Rb₂ScGaF₆ (rubidium scandium gallium fluoride) (Fm3̄m) by hybrid DFT (HSE06) => computed smallest direct gap 5.39 eV
thorium nitride chloride (P4/nmm) by hybrid DFT (HSE06) => computed smallest direct gap 3.92 eV
KBiSe₂ (potassium bismuth selenide) (Fdd2) by hybrid DFT (HSE06) => computed smallest direct gap 2.23 eV [experiment: KBiSe2 (alloy, Fm-3m): band gap = 0.84 eV (diffuse reflectance)]
monoclinic copper germanium sulfide (Cc) by hybrid DFT (HSE06) => computed smallest direct gap 1.35 eV, calculated density 4.39 g cm⁻³, decomposition energy (negative if stable) -27 meV atom⁻¹ [experiment: band gap = 1.59 eV (exciton photoluminescence), density = 4.413 g/cm³ (monoclinic, calculated from X-ray cell)]